r²SCAN+D3(BJ) gives trigonal Se [No. 152] a volume per atom of 27.0 Å³ per atom. Experiment gives it a volume of 26.10 Å³/atom (diffraction).